PBE gives Co2InBi (P2_1, no. 4) (at 4 GPa) (remark: doubtful) a density of states within about 0.2 eV of the Fermi energy of 0.699 states/eV per atom.
LDA predicts that B8 AlAs (remark: doubtful: it includes the strain energy of another functional's geometry) has a ΔE relative to Pa-3 of 57.30 meV atom⁻¹.
LDA predicts that ScTaO4 (C2/c, no. 15) (at 10 GPa) has an atomic volume of 9.9 Å³ per atom.
PET-OMat-S+D3(BJ) (machine-learned potential) predicts that In6As5N (P31m, no. 157) (+2.4% biaxial strain in the (0001) plane) has an atomic volume of 26.8 Å³ per atom.
PET-MAD-S 1.6 (machine-learned potential) predicts that Ti4NbC2N3 (R3m) has an atomic volume of 10.1 Å³ per atom.
PBE gives HfZrN2 (P-6m2) a formation energy from the elements of -1.71 eV per atom.
LDA predicts that PbV2O6 (C2/m, no. 12) (+1.5% biaxial strain in the (001) plane, other dimensions held) has a calculated bandgap of 2.08 eV. In experiments on unstrained PbV2O6 (Pnma), the band gap is 2.6 eV.
LDA gives LiBS2 (P3m1, no. 156) (+2% uniaxial strain along [0001]) an atomic volume of 14.6 Å³ per atom.
SevenNet-l3i5 (machine-learned potential) predicts that Tl6ClBr5 (C2/m, no. 12) has a formation energy from the elements of -0.93 eV per atom.
PET-OMAD-S (machine-learned potential) predicts that Co3NiSi4 (R3, no. 146) (+2% biaxial strain in the (11-20) plane) has an atomic volume of 10.9 Å³ per atom.
PET-OMat-S (machine-learned potential) gives ZrNbZn2 (Amm2) a softest optical mode frequency at q = 0 (negative if unstable) of 97.38 1/cm.
SevenNet-0 (machine-learned potential) gives Ge2ZrTiO6 (R3m, no. 160) (+2.4% uniaxial strain along [0001]) an atomic volume of 14.1 Å³ per atom.
LDA gives InVTe4 (P-6m2, no. 187) (no spin) an atomic volume of 25.6 Å³ per atom.
PBEsol predicts that spinel MgIn2O4 (Fd-3m, no. 227) has a calculated bandgap of 1.95 eV.
PBEsol gives LuScTa2O8 (P2) (remark: doubtful) a directional harmonic mean hole mass ⟨1/mh*⟩⁻¹ of 2.946 m_0.
PBEsol gives tetragonal BaTiO3 (P4mm, no. 99) (+5.4% shear strain between [110] and [001]) (remark: doubtful: the cells may differ in a second way, such as a distortion that only some of them made, so their differences needn't come from the stated change) a calculated bandgap of 2.07 eV. Measurements on unstrained BaTiO3 (tetragonal, P4mm) find a band gap of 3.2 eV.
LDA predicts that B1 HfN (+1.5% biaxial strain in the (001) plane) has a density of states within about 0.2 eV of the Fermi energy of 0.300 states/eV per atom, a mean Fermi speed of 10.89 10⁵ m/s, a strain energy per atom of 11.30 meV atom⁻¹ and an average in-plane stress (tensile positive) of 10.56 GPa.
PBEsol gives MgTaNbO6 (P4_2nm, no. 102) (+2.25% biaxial strain in the (001) plane) a lattice parameter a of 4.832 angstrom, a c-axis length of 9.049 angstrom, a crystal density of 6.196 g/cm³, an average nearest-neighbor distance of 1.991 angstrom, a shortest Mg–X distance (X in the first shell) of 2.117 angstrom and a maximum first-shell Mg–neighbour separation r_max of 2.140 angstrom.
GLLB-SC gives Zn4S3Se (P3m1, no. 156) (+2% uniaxial strain along [0001]) a directional harmonic mean hole mass ⟨1/mh*⟩⁻¹ of 0.425 m_0.
r2SCAN predicts that GeZn2O3 (P6_3mc, no. 186) has a formation energy from the elements of -1.24 eV per atom.
WC gives KCdBi (P4/nmm) a calculated bandgap of 0.00 eV.
BLYP+D3 predicts that NaMg4LaAs4 (P2/m, no. 10) has a formation energy from the elements of -1.11 eV per atom.
PET-OMat-S (machine-learned potential) predicts that Mn3Co6Ga2Sb (P-3m1, no. 164) has a GH of 92.02 GPa, a VRH-averaged elastic modulus E of 236.4 GPa, an elastic tensor component C11 of 329.2 GPa, an elastic tensor component C12 of 117.3 GPa, an elastic tensor component C13 of 99.77 GPa and an elastic tensor component C33 of 351.2 GPa.
HSE06@PBE gives NaYZr2O6 (Fm-3m) a calculated minimum vertical band gap of 4.343 eV.
r2SCAN predicts that Ru2PtCuAl (I4mm) has a density of states within about 0.2 eV of the Fermi energy of 0.958 states/eV per atom.
PBE gives Ba2Bi2O5 (P2_1/c, no. 14) (-2.4% biaxial strain in the (001) plane) an atomic volume of 19.2 Å³ per atom.
SCAN predicts that SiPb (F-43m) has a formation energy from the elements of 0.39 eV per atom.
PBE+D3(BJ) predicts that W3VS8 (Pmm2, no. 25) has an atomic volume of 17.1 Å³ per atom.
PET-OMat-S (machine-learned potential) predicts that Fe2CoNi (P4/mmm, no. 123) (-0.5% biaxial strain in the (001) plane) has a strain energy per atom of 0.482 meV atom⁻¹ and an average in-plane stress (tensile positive) of -1.573 GPa.
PBE+D3(BJ) gives tetragonal SnO a formation energy from the elements of -1.37 eV per atom. As measured, SnO (P4/nmm) has a formation enthalpy of -68.4 kcal/mol (single crystal, 298 K).
HSE06@PBE gives Sr3LaTa3O12 (R3m, no. 160) a calculated bandgap of 5.02 eV.
r2SCAN gives SnS2 (Fd-3m, no. 227) (-1% uniaxial strain along [110]) a strain energy per atom of 0.583 meV atom⁻¹ and an applied uniaxial stress (σ > 0 for tension) of -0.798 GPa.